- NaAc3GeS3 (#221): r2SCAN meta-GGA atomic volume 30 Å³ per atom
- KCr22S36 (P-1): r2SCAN meta-GGA atomic volume 20 Å³ per atom
- Ti26Pd27Sn25 (#146): r2SCAN meta-GGA atomic volume 20 Å³ per atom
- WO3 (P212121): r2SCAN meta-GGA atomic volume 17 Å³ per atom; vs experimental value: WO3 (P21/c): volume = 13.22 Å³/atom (diffraction)
- CaY8Mn7O24 (#2): r²SCAN+U atomic volume 12 Å³ per atom
- TaPtAl (#194): r2SCAN meta-GGA atomic volume 16 Å³ per atom
- Li2TlZn4AlS8 (P-42m): r²SCAN+rVV10 atomic volume 20 Å³ per atom
- AcSe2 (#14): r²SCAN+rVV10 atomic volume 28 Å³ per atom